Simulation summary

Compound; Space group; System; Method; Remark; Result; experimental value
BaCa2Zn2; Cmmm; -; r²SCAN; without LO-TO splitting; top zone-centre optical mode 172 cm-1; -
Li2CdGeSe2S2; P1; -; rev-vdW-DF2; -; electron effective mass 0.29 m_0; -
ZrNiCdAl; P-6m2; -; SevenNet-0 (machine-learned potential); -; volume per atom 17.7 Å3/atom; -
Rb2Li2ThO4; C2/m; -; r2SCAN+D3(BJ)-ATM; doubtful; hole effective mass (harmonic mean over directions) 3.918 m_0; -
HfSn3O8; P2; -; PBEsol; -; calculated band-gap energy 2.24 eV; -
3R-Lu2CCl2; -; under 1.5 GPa; N12-SX; -; calculated Eg^dir 1.578 eV; -
Sn2S3Te; P3m1; -; LDA; -; calculated band-gap energy 0.00 eV; -
beta-WB; -; [001] axis strained uniaxially by +1%; optB88-vdW; -; volume per atom 10.6 Å3/atom; unstrained WB (I41/amd): volume 10.27 Å³/atom (diffraction)
Ca3MoO6; R3; -; PBEsol; doubtful; electron effective mass 2.51 m_0; -
LiBaZnF6; P312; -; HSE06; doubtful: a missing or small moment may come from starting with too little spin, or none; calculated band-gap energy 0.00 eV; -
HgMg3Se3Te; P3m1; -; r²SCAN; -; calculated Eg^dir 0.995 eV; -
MgCuSi; P4/nmm; -; PBEsol; without LO-TO splitting; top zone-centre optical mode 330 cm-1; -